First-principles data

Formula, Space group, Case, Functional, Remark, Result, measured
WMo3O12, Pm, +1.2% biaxial strain in the (001) plane, rVV10, -, lowest zone-center optical phonon frequency (negative if imaginary) 47.66 cm-1, -
orthorhombic LiH2OCl, #63, -0.75% biaxial strain in the (100) plane, DFT (PBE), -, longest Li bond length in the first coordination shell 2.053 angstrom; εzz (z normal to the (100) plane) 0.492 %, -
hexagonal ZrC, #186, on the lattice of SnC, DFT (PBEsol), without LO-TO splitting, top zone-centre optical mode 649 cm-1, -
tetragonal HfSn3O8, #111, at 4 GPa, r2SCAN meta-GGA, -, lattice parameter a 5.012 angstrom; c lattice constant 5.290 angstrom; mass per unit volume 8.280 g cm⁻³; average nearest-neighbor distance 2.012 angstrom; shortest Hf–X distance (X in the first shell) 2.071 angstrom; longest Hf bond length in the first coordination shell 2.071 angstrom, -
cubic ordered Ta0.5Nb0.5Co2, #216, spins alternating (001) planes, DFT (PBEsol), -, density of states within about 0.2 eV of the Fermi energy 1.538 states/eV per atom; maximum spin magnetic moment on a single atom 0.000 μ_B; energy difference ΔE relative to the calculation started from ferromagnetic (FM) order 0.69 meV per Co atom, -
tetragonal ReMn3Zn4, #123, -, DFT (PBEsol), -, volume per atom 13 A^3/atom, -
monoclinic ordered ZnSe0.5Te0.5, #6, -1.5% biaxial strain in the (001) plane, HSE06@PBE, -, theoretical band gap Eg 1.9 eV, "unstrained ZnSe0.5Te0.5 (alloy, F-43m): band gap = 2.3 eV"
orthorhombic ordered Hf0.75Zr0.25O2, #38, +3% uniaxial strain along [001], DFT (PBEsol), -, lattice parameter a 3.551 angstrom; unit cell dimension b 7.098 angstrom; c lattice constant 10.59 angstrom; mass per unit volume 9.388 g cm⁻³; average nearest-neighbor distance 2.049 angstrom; shortest Zr–X distance (X in the first shell) 2.060 angstrom, -
orthorhombic ScPb2NbO6, #38, -2% biaxial strain in the (100) plane, HSEsol, -, theoretical band gap Eg 3.8 eV, "unstrained ScPb2NbO6 (alloy, Pm-3m): band gap = 3.2 eV (optical absorption edge)"
SnO2, P6222, -, HSE06@PBE, -, theoretical lowest direct bandgap 3.807 eV, SnO2 (P42/mnm): band gap = 3.5 eV (approximate)
trigonal ordered Mg0.5Zn0.5O, #156, +2% uniaxial strain along [0001], DFT (PBEsol), -, avg. transverse strain εT -0.614 %, -
tetragonal ZrSe2, #137, -, rVV10, doubtful: it includes the strain energy of another functional's geometry, structural energy difference relative to the Pca21 form 126.5 meV/atom, -